Simulation summary

crystal & space group & case & method & atomic volume [Å^3/atom] & experiment \\
\hline
GeSi2O6 & C2 & - & PET-OMat-S+D3(BJ) (machine-learned potential) & 13 & - \\
CoCdB2 & Amm2 & - & DFT-LDA & 11 & - \\
ordered Mg₀.₃₇₅Zn₀.₆₂₅S & Pm & biaxially strained by +1% in the (100) plane & PET-OMAD-S (machine-learned potential) & 21 & - \\
Ir₅CoAl₆ & Cmmm & - & PET-OMat-S (machine-learned potential) & 13 & - \\
gallium nitride & - & biaxially strained by +1% in the (0001) plane & GFN1-xTB (tight binding) & 13 & unstrained GaN (P63mc): volume 11.52 Å³/atom (diffraction) \\
GaB₅N₄As₂ & P3m1 & under 8 GPa & rev-vdW-DF2 & 10 & - \\
HfTaC2 & R-3m & - & GGA-PBEsol & 12 & - \\
silica & Ibam & under 8 GPa & PBE+D3(BJ) & 10 & SiO2 (P3221) at ambient pressure: volume 12.54 Å³/atom (diffraction) \\
LiAsCr₄O₈ & Imm2 & - & GGA-PBEsol & 10 & - \\
ScInGa₂O₆ & R3 & biaxially strained by +2.25% in the (0001) plane & GGA-PBEsol & 11 & - \\
silver(III) oxide & Fdd2 & [001] axis strained uniaxially by -1% & PET-MAD-S 1.6 (machine-learned potential) & 12 & unstrained Ag2O3 (Fdd2): volume 12.36 Å³/atom (diffraction) \\
ordered Hf₀.₅Ti₀.₅O₂ & Pc & biaxially strained by -2.4% in the (001) plane & GGA-PBEsol & 10 & - \\
BaSrV₂O₆ & P4/mmm & - & PET-OMat-S (machine-learned potential) & 12 & - \\
cryolite-type sodium hexafluoroindate & - & - & PET-MAD-S 1.6 (machine-learned potential) & 13 & - \\
La2PbTiO6 & R-3 & - & SevenNet-0 (machine-learned potential) & 15 & - \\
ordered HgS₀.₅Se₀.₅ & P3m1 & - & PET-OMat-S (machine-learned potential) & 29 & - \\
HgS & P63mc & - & Stillinger-Weber (force field) & 25 & HgS (F-43m): volume 25.05 Å³/atom (diffraction) \\
ZrTa₇Si₈ & Pmmm & - & GGA-PBEsol & 16 & - \\
KSbN2O8 & R-3 & - & GGA-PBE & 12 & - \\
potassium thioantimonate & Cmc2₁ & - & GGA-PBE & 31 & volume 29.12 Å³/atom (diffraction) \\
Ba₂ZrPbO₆ & P4/mmm & [110] axis strained uniaxially by +1% & GGA-PBEsol & 15 & - \\
ThHg2 & P63/mmc & -1.2% biaxial strain in the (10-10) plane & GGA-PBEsol & 25 & unstrained ThHg2 (P63/mmc): volume 25.12 Å³/atom (diffraction) \\
LaPtSn & P-62m & - & PET-OMat-S (machine-learned potential) & 24 & LaPtSn (Pnma): volume 23.63 Å³/atom (diffraction) \\
WMo2N3 & C2/m & C2/m order with 33% unlike pairs & GGA-PBE & 10 & - \\